| Compound | Space group | Case | observed | Functional | Volume [Å³ per atom] |
|---|---|---|---|---|---|
| TaInS2 | P-6m2 | [0001] axis strained uniaxially by +2.4% | - | WC | 20.8 |
| ZnTl2SnSb4 | I-42m | - | - | DFT (LDA) | 32.8 |
| Rb2PoCl6 | Fm-3m | - | - | DFT-PBEsol | 30.4 |
| LaYAgCu | P4mm | - | - | DFT (r2SCAN) | 24.0 |
| CsRb2InCl4 | P2/m | - | - | r2SCAN+rVV10 | 35.8 |
| RbAu5 | P6/mmm | - | volume = 21.30 Å³/atom (diffraction) | BEEF-vdW | 23.7 |
| HfSn2O6 | P-31m | +1.2% uniaxial strain along [0001] | - | N12 | 11.9 |
| TaMoInC | P-3m1 | - | - | hybrid DFT (HSE06) | 14.9 |
| Fe6CoNi2Pd3 | C2/m | - | - | DFT-PBEsol | 12.1 |
| Ag3BiS4 | C2/m | - | - | DFT (r2SCAN) | 20.7 |
| LaTaAs2 | R-3m | - | - | MACE-MPA-0 (machine-learned potential) | 22.6 |
| CsLiTeBr5Cl | P1 | - | - | PET-OMAD-S (machine-learned potential) | 36.7 |